First-principles data

At the Boltzmann equation in the hybrid HSE06 level, iridarsenite (IrAs2) (space group P21/c) (temperature: 300) shows a mean phonon thermal conductivity at 300 K from Boltzmann transport with the HSE06 hybrid functional of 37.79 W/(m·K), a lowest directional lattice thermal conductivity at 300 K from the Boltzmann transport equation with HSE06 of 34.78 W/(m·K), a ratio of maximum to minimum directional lattice thermal conductivity at 300 K from the Boltzmann transport equation with HSE06 of 1.14, an average phonon linewidth as a percentage of frequency at 300 K from a BTE calculation at the HSE06 level of 0.19 % and a relative coherence contribution to the lattice thermal conductivity at 300 K (BTE, HSE06) of 0.21 %.
At the Boltzmann equation in the hybrid HSE06 level, ordered Mg0.5Zn0.5S (space group P-4m2) (temperature: 300) shows a mean phonon thermal conductivity at 300 K from Boltzmann transport with the HSE06 hybrid functional of 17.45 W/(m·K), a lowest directional lattice thermal conductivity at 300 K from the Boltzmann transport equation with HSE06 of 14.93 W/(m·K), a ratio of maximum to minimum directional lattice thermal conductivity at 300 K from the Boltzmann transport equation with HSE06 of 1.25, an average phonon linewidth as a percentage of frequency at 300 K from a BTE calculation at the HSE06 level of 0.90 % and a relative coherence contribution to the lattice thermal conductivity at 300 K (BTE, HSE06) of 1.00 %.
According to Boltzmann equation in the hybrid HSE06, Mg3WO6 (space group R-3) (temperature: 300) has a mean phonon thermal conductivity at 300 K from Boltzmann transport with the HSE06 hybrid functional of 3.04 W/(m·K), a lowest directional lattice thermal conductivity at 300 K from the Boltzmann transport equation with HSE06 of 2.81 W/(m·K), a ratio of maximum to minimum directional lattice thermal conductivity at 300 K from the Boltzmann transport equation with HSE06 of 1.12, an average phonon linewidth as a percentage of frequency at 300 K from a BTE calculation at the HSE06 level of 4.70 % and a relative coherence contribution to the lattice thermal conductivity at 300 K (BTE, HSE06) of 27.04 %.
According to Boltzmann equation in the hybrid HSE06, Lu2O2CN2 (space group P-3m1) (temperature: 300) has a mean phonon thermal conductivity at 300 K from Boltzmann transport with the HSE06 hybrid functional of 6.39 W/(m·K), a lowest directional lattice thermal conductivity at 300 K from the Boltzmann transport equation with HSE06 of 5.48 W/(m·K), a ratio of maximum to minimum directional lattice thermal conductivity at 300 K from the Boltzmann transport equation with HSE06 of 1.25, an average phonon linewidth as a percentage of frequency at 300 K from a BTE calculation at the HSE06 level of 2.14 % and a relative coherence contribution to the lattice thermal conductivity at 300 K (BTE, HSE06) of 3.01 %.
According to Boltzmann equation in the hybrid HSE06, calcium magnesium orthosilicate olivine (temperature: 300) has a mean phonon thermal conductivity at 300 K from Boltzmann transport with the HSE06 hybrid functional of 5.97 W/(m·K), a lowest directional lattice thermal conductivity at 300 K from the Boltzmann transport equation with HSE06 of 4.42 W/(m·K), a ratio of maximum to minimum directional lattice thermal conductivity at 300 K from the Boltzmann transport equation with HSE06 of 1.53, an average phonon linewidth as a percentage of frequency at 300 K from a BTE calculation at the HSE06 level of 1.74 % and a relative coherence contribution to the lattice thermal conductivity at 300 K (BTE, HSE06) of 7.35 %. In the lab, it shows a thermal conductivity of 3.18 W/(m K) (monticellite, 298 K).
At the Boltzmann equation in the hybrid HSE06 level, InMg2AgS4 (space group Pmn21) (temperature: 300) shows a mean phonon thermal conductivity at 300 K from Boltzmann transport with the HSE06 hybrid functional of 2.89 W/(m·K), a lowest directional lattice thermal conductivity at 300 K from the Boltzmann transport equation with HSE06 of 2.36 W/(m·K), a ratio of maximum to minimum directional lattice thermal conductivity at 300 K from the Boltzmann transport equation with HSE06 of 1.46, a mean relative phonon linewidth at 300 K (HSE06) of 2.2 % and a relative coherence contribution to the lattice thermal conductivity at 300 K (HSE06) of 5.19 %.
According to Boltzmann equation in the hybrid HSE06, MgGeTeO6 (space group P-31c) (temperature: 300) has a mean phonon thermal conductivity at 300 K from Boltzmann transport with the HSE06 hybrid functional of 11.50 W/(m·K), a lowest directional lattice thermal conductivity at 300 K from the Boltzmann transport equation with HSE06 of 5.86 W/(m·K), a ratio of maximum to minimum directional lattice thermal conductivity at 300 K from the Boltzmann transport equation with HSE06 of 2.45, an average phonon linewidth as a percentage of frequency at 300 K from a BTE calculation at the HSE06 level of 1.24 % and a relative coherence contribution to the lattice thermal conductivity at 300 K (BTE, HSE06) of 2.89 %.
According to Boltzmann equation in the hybrid HSE06, AgCuCdGeSe4 (space group I-4) (temperature: 300) has a mean phonon thermal conductivity at 300 K from Boltzmann transport with the HSE06 hybrid functional of 1.69 W/(m·K), a lowest directional lattice thermal conductivity at 300 K from the Boltzmann transport equation with HSE06 of 1.48 W/(m·K), a ratio of maximum to minimum directional lattice thermal conductivity at 300 K from the Boltzmann transport equation with HSE06 of 1.22 and an average phonon linewidth as a percentage of frequency at 300 K from a BTE calculation at the HSE06 level of 4.39 %.
According to Boltzmann equation in the hybrid HSE06, In2CuAsTe2 (space group I-4m2) (temperature: 300) has a mean phonon thermal conductivity at 300 K from Boltzmann transport with the HSE06 hybrid functional of 8.04 W/(m·K), a lowest directional lattice thermal conductivity at 300 K from the Boltzmann transport equation with HSE06 of 5.93 W/(m·K), a ratio of maximum to minimum directional lattice thermal conductivity at 300 K from the Boltzmann transport equation with HSE06 of 1.53 and an average phonon linewidth as a percentage of frequency at 300 K from a BTE calculation at the HSE06 level of 1.36 %.
According to Boltzmann equation in the hybrid HSE06, lanthanum zinc titanate (La2ZnTiO6) (space group P21/c) (temperature: 300) has a mean phonon thermal conductivity at 300 K from Boltzmann transport with the HSE06 hybrid functional of 3.12 W/(m·K), a lowest directional lattice thermal conductivity at 300 K from the Boltzmann transport equation with HSE06 of 2.64 W/(m·K), a ratio of maximum to minimum directional lattice thermal conductivity at 300 K from the Boltzmann transport equation with HSE06 of 1.34, an average phonon linewidth as a percentage of frequency at 300 K from a BTE calculation at the HSE06 level of 3.88 % and a relative coherence contribution to the lattice thermal conductivity at 300 K (BTE, HSE06) of 16.41 %.
According to Boltzmann equation in the hybrid HSE06, matlockite-type barium fluoride iodide (space group P4/nmm) (temperature: 300) has a mean phonon thermal conductivity at 300 K from Boltzmann transport with the HSE06 hybrid functional of 1.23 W/(m·K), a lowest directional lattice thermal conductivity at 300 K from the Boltzmann transport equation with HSE06 of 0.77 W/(m·K), a ratio of maximum to minimum directional lattice thermal conductivity at 300 K from the Boltzmann transport equation with HSE06 of 1.90, an average phonon linewidth as a percentage of frequency at 300 K from a BTE calculation at the HSE06 level of 5.04 % and a relative coherence contribution to the lattice thermal conductivity at 300 K (BTE, HSE06) of 9.33 %.
At the Boltzmann equation in the hybrid HSE06 level, Ga4GeSb2Te (space group I-4) (temperature: 300, grain: 20) shows a mean phonon thermal conductivity at 300 K from Boltzmann transport with the HSE06 hybrid functional of 12.81 W/(m·K), a lowest directional lattice thermal conductivity at 300 K from the Boltzmann transport equation with HSE06 of 11.31 W/(m·K), a ratio of maximum to minimum directional lattice thermal conductivity at 300 K from the Boltzmann transport equation with HSE06 of 1.20, an average phonon linewidth as a percentage of frequency at 300 K from a BTE calculation at the HSE06 level of 0.72 %, a relative coherence contribution to the lattice thermal conductivity at 300 K (BTE, HSE06) of 0.65 % and a κ_l,avg (HSE06, T = 300 K, grain size 20 nm) of 2.68 W/(m·K).
At the Boltzmann equation in the hybrid HSE06 level, double perovskite WNiCa2O6 (temperature: 300) (remark: without scattering by spins) shows a mean phonon thermal conductivity at 300 K from Boltzmann transport with the HSE06 hybrid functional of 4.70 W/(m·K), a lowest directional lattice thermal conductivity at 300 K from the Boltzmann transport equation with HSE06 of 4.31 W/(m·K) and a ratio of maximum to minimum directional lattice thermal conductivity at 300 K from the Boltzmann transport equation with HSE06 of 1.18.
According to Boltzmann equation in the hybrid HSE06, MgTa4VO12 (space group P1) (temperature: 300) (remark: without scattering by spins) has a mean phonon thermal conductivity at 300 K from Boltzmann transport with the HSE06 hybrid functional of 8.06 W/(m·K), a lowest directional lattice thermal conductivity at 300 K from the Boltzmann transport equation with HSE06 of 6.47 W/(m·K) and a ratio of maximum to minimum directional lattice thermal conductivity at 300 K from the Boltzmann transport equation with HSE06 of 1.46.
At the Boltzmann equation in the hybrid HSE06 level, In2CuPS2 (space group I-4m2) (temperature: 300) shows a mean phonon thermal conductivity at 300 K from Boltzmann transport with the HSE06 hybrid functional of 8.30 W/(m·K), a lowest directional lattice thermal conductivity at 300 K from the Boltzmann transport equation with HSE06 of 7.24 W/(m·K), a ratio of maximum to minimum directional lattice thermal conductivity at 300 K from the Boltzmann transport equation with HSE06 of 1.22, an average phonon linewidth as a percentage of frequency at 300 K from a BTE calculation at the HSE06 level of 2.40 % and a relative coherence contribution to the lattice thermal conductivity at 300 K (BTE, HSE06) of 1.15 %.
According to Boltzmann equation in the hybrid HSE06, chalcopyrite copper indium ditelluride (temperature: 300) has a mean phonon thermal conductivity at 300 K from Boltzmann transport with the HSE06 hybrid functional of 6.85 W/(m·K), a lowest directional lattice thermal conductivity at 300 K from the Boltzmann transport equation with HSE06 of 6.78 W/(m·K), a ratio of maximum to minimum directional lattice thermal conductivity at 300 K from the Boltzmann transport equation with HSE06 of 1.03 and an average phonon linewidth as a percentage of frequency at 300 K from a BTE calculation at the HSE06 level of 1.43 %. In experiments on CuInTe2 (I-42d), the thermal conductivity is 5.4 W/(m K) (300 K).